Simulation summary

HfSnTe4 (Imma), Cl substituting for Te (next to 2 Hf and 1 Sn), 12.5% Cl by optB86b-vdW → DOS near EF (about ±0.4 eV) 0.409 states/eV per atom
2H-silicon carbide (#186), (10-10) surface plane, film thickness: 10.7 Å, termination: H by DFT (PBEsol) → valence band maximum below the vacuum level 4.92 eV
TaCoSb (F-43m), neutral Ta vacancy, 24-atom cell by DFT (PBE) → average displacement of first-nearest-neighbor atoms away from the defect site 0.144 angstrom, max. displacement of host atoms 0.144 angstrom
monoclinic Mo3 S5 Se3 Ta1 (#6) by r²SCAN+rVV10 (remark: doubtful: it includes the strain energy of another functional's geometry) → formation enthalpy -0.97 eV atom⁻¹
Nb4AsP3 (Pmm2), neutral Nb vacancy (site 1 of 4), 32-atom cell by DFT (PBEsol) → DOS near EF (about ±0.4 eV) 0.464 states/eV per atom
tetragonal silver iodide, two-dimensional crystal, 1-layer by PBE+D3(BJ) → valence band maximum below the vacuum level 5.63 eV
hexagonal Co3 Ge1 Si2 Ti3 (#189), As_Si defect, 25% As substitution by PW91 → DOS near EF (about ±0.4 eV) 0.741 states/eV per atom
trigonal C2 N1 Zr3 (#162) by DFT (PBEsol) → a-axis length 5.622 angstrom, lattice parameter c 5.444 angstrom
trigonal Al1 In1 N3 Y1 (#156) by PET-OMAD-S (machine-learned potential) → formation enthalpy -0.87 eV atom⁻¹
orthorhombic Fe1 Mn1 Ni2 (#47) by DFT (PBE) → a-axis length 2.620 angstrom, unit-cell parameter b 3.443 angstrom, lattice parameter c 5.245 angstrom, mass density 8.009 g cm⁻³, avg. NN distance rNN 2.523 angstrom, shortest interatomic distance d_min 2.517 angstrom
D023 zirconium trialuminide, neutral Va_Al defect (site 2 of 3), 40-site supercell by r2SCAN meta-GGA → DOS near EF (about ±0.4 eV) 0.295 states/eV per atom
rhombohedral indium(III) oxide (In₂O₃) (#160), Pb_In defect (5-fold site), on 1 of 14 sublattice sites by DFT (PBEsol) → substitution energy 2.06 eV
rhombohedral ordered MgS₀.₈Se₀.₂ (#160), (11-20) surface plane, 6.0 Å thick layer by HSE06 hybrid DFT → calculated VBM–CBM gap 3.86 eV
chalcopyrite-type LiPN₂, (110) surface plane, 6.4 Å thick layer by DFT (PBE) → avg. NN distance rNN 1.689 angstrom, z_max − z_min of the slab's atomic positions 5.631 angstrom, shortest interatomic distance d_min 1.527 angstrom
orthorhombic copper gallium sulfide (CuGaS₂) (#31) by PBE+D3 (remark: doubtful: it includes the strain energy of another functional's geometry) → formation enthalpy -0.60 eV atom⁻¹
triclinic Al3 Ga4 O12 Sc1 (#1) by WC (remark: doubtful: it includes the strain energy of another functional's geometry) → ΔE_mix vs. Cm GaAlO₃ and Cm GaScO₃ -6.681 meV atom⁻¹
orthorhombic Mg1 O2 Sn1 (#39), two-dimensional crystal, thickness of 2 layers by DFT-LDA (remark: doubtful: the cell isn't fully relaxed) → valence band maximum below the vacuum level 5.24 eV
orthorhombic osmium diboride by r2SCAN meta-GGA → a-axis length 2.881 angstrom, unit-cell parameter b 4.693 angstrom, lattice parameter c 4.080 angstrom; vs lab value: a = 4.686, b = 2.873, c = 4.078 Å (orthorhombic OsB2 type, 300 K, Pmmn setting, powder XRD, on the paper's own axes)
CrB-type strontium monosilicide (#63), (100) surface plane, 9.6 Å thick layer by PBE+D3(BJ) → surface energy γ 1.11 J/m²
triclinic Ge1 N8 Si3 Zn4 (#1) by DFT (PBE) → bulk modulus K 165 GPa
orthorhombic Pd1 Pt1 Si2 (#31) by DFT (PBE) → a-axis length 3.580 angstrom, unit-cell parameter b 5.620 angstrom, lattice parameter c 6.049 angstrom, mass density 9.761 g cm⁻³, avg. NN distance rNN 2.443 angstrom, shortest interatomic distance d_min 2.433 angstrom
monoclinic ordered PtS₀.₂₅Se₁.₇₅ (#6), two-dimensional crystal, thickness of 2 layers by r²SCAN+D3(BJ) (remark: doubtful) → CBM depth below vacuum 4.77 eV
PtPdGeSi (Pmn21), (100) surface, 3.6 Å film by DFT (PBE) (remark: doubtful: it includes the strain energy of another functional's geometry) → surface energy γ 1.04 J/m²
trigonal ordered GaTe₀.₇₅S₀.₂₅ (#156), neutral S_Te defect (site 2 of 3), 32-site supercell by HSE06@PBE → calculated largest energy gap near the Fermi level 0.540 eV, calculated energy gap between occupied and unoccupied states 0.540 eV
monoclinic ordered W₀.₅Mo₀.₅Si₂ (#12), (100) surface plane, 15.6 Å thick layer by revPBE (remark: doubtful: it includes the strain energy of another functional's geometry) → surface energy γ 2.43 J/m²
ZrSe2 (P63/mmc) by PBE+D3(BJ) → formation enthalpy -1.19 eV atom⁻¹
4H-zinc sulphide, neutral Va_S defect (site 2 of 2), biaxially strained by -1.5% in the (0001) plane, cell of 32 atoms by HSE06@PBE → calculated largest energy gap near the Fermi level 2.514 eV, calculated energy gap between occupied and unoccupied states 2.514 eV; vs lab value: undoped ZnS (4H, P63mc): band gap 3.85 eV
orthorhombic Al4 Ti1 W1 (#38), (010) surface plane, 7.6 Å thick layer by DFT (PBEsol) → avg. NN distance rNN 2.670 angstrom, z_max − z_min of the slab's atomic positions 6.145 angstrom, shortest interatomic distance d_min 2.546 angstrom
orthorhombic ordered Hf₀.₅Zr₀.₅As₂ (#31), (100) surface plane, 5.5 Å thick layer by DFT-LDA → avg. NN distance rNN 2.660 angstrom, z_max − z_min of the slab's atomic positions 4.155 angstrom, shortest interatomic distance d_min 2.599 angstrom
trigonal Al2 As6 Ga3 Sc1 (#157), Mg_Al defect, on 1 of 6 sublattice sites by DFT (PBEsol) (remark: doubtful) → substitution energy 0.89 eV
CoAuInBi (Pmn21) by DFT-LDA → DOS near EF (about ±0.2 eV) 0.606 states/eV per atom
orthorhombic Si4 V1 W1 (#65), (010) surface plane, 7.8 Å thick layer by LDA (VWN) → DOS near EF (about ±0.2 eV) 0.639 states/eV per atom